Computed values

Pt2GeSi (Pmn21), -0.5% biaxial strain in the (010) plane; PBEsol; density of states N(E) averaged over approximately E$_{F}$ ± 0.2 eV 0.242 states/eV per atom
NiFe (No. 166); PBE; total magnetic moment per atom 1.61 μ_B/atom [experimental value: NiFe (alloy, Fm-3m): saturation moment per atom 1.64 μB (magnetic induction)]
LaBiFe$_{2}$O$_{6}$ (No. 155); MACE-MPA-0 (machine-learned potential); average volume per atom 12.5 Å3/atom
Zr2Ni2ZnGe (Amm2); MACE-MPA-0 (machine-learned potential); E$_{form}$ -0.47 eV atom⁻¹
hcp thulium (No. 194), biaxial ε$_{∥}$ = +1.5%, (0001) plane; CHGNet 0.3.0 (machine-learned potential); average volume per atom 30.5 Å3/atom [experimental value: unstrained Tm (P63/mmc): volume 30.27 Å³/atom (diffraction)]
Fe$_{5}$CuSe$_{6}$ (No. 148), biaxial ε$_{∥}$ = +1%, (0001) plane; PBEsol; computed energy band gap 0.00 eV
Ta4Nb3C7 (R-3m); PET-MAD-S 1.6 (machine-learned potential); minimum optical phonon frequency ω$_{min}$ at the Γ point (imaginary modes negative) 62.19 cm⁻¹
NbMoSe$_{3}$Te (No. 156), biaxial ε$_{∥}$ = +0.8%, (0001) plane; r2SCAN; density of states N(E) averaged over approximately E$_{F}$ ± 0.2 eV 0.558 states/eV per atom
hafnium diselenide, two-dimensional crystal; r2SCAN (remark: without LO-TO splitting); maximum zone-center phonon frequency (no LO-TO splitting) 230 cm⁻¹
Al8As7Sb (Pm), +2% biaxial strain in the (001) plane; GFN1-xTB (tight binding); strain energy 4.870 meV/atom; mean in-plane stress σ$_{∥}$ (positive = tensile) 1.691 GPa
SnPt2Se6, sheet, +2% biaxial strain in its plane; PBEsol; VBM depth below vacuum 5.56 eV
gallium(II) sulfide (No. 166); PBE+D3(BJ); elastic constant C$_{33}$ 39.08 GPa; elastic constant C$_{44}$ 10.49 GPa
CoMn (No. 166); PBEsol (remark: doubtful); density of states N(E) averaged over approximately E$_{F}$ ± 0.2 eV 1.684 states/eV per atom; ⟨v$_{F}$⟩ 3.188 10⁵ m/s; largest on-site spin moment 0.000 μB
Al$_{2}$Pt (No. 225), constrained to the Al$_{2}$Cu lattice; PBEsol; density of states N(E) averaged over approximately E$_{F}$ ± 0.2 eV 0.372 states/eV per atom; ⟨v$_{F}$⟩ 10.21 10⁵ m/s; Voigt–Reuss–Hill shear modulus 41.95 GPa; modulus of elasticity (Hill average) 117.5 GPa; elastic constant C$_{11}$ 247.9 GPa; elastic constant C$_{12}$ 173.3 GPa
alpha-quartz silicon dioxide (No. 152), biaxial ε$_{∥}$ = -1%, (0001) plane; PBE+D3(BJ); average volume per atom 12.4 Å3/atom [experimental value: unstrained SiO2 (P3221): volume 12.56 Å³/atom (diffraction)]
BaSrOS (No. 123); GW (G0W0 from PBE); computed minimum direct band gap 2.934 eV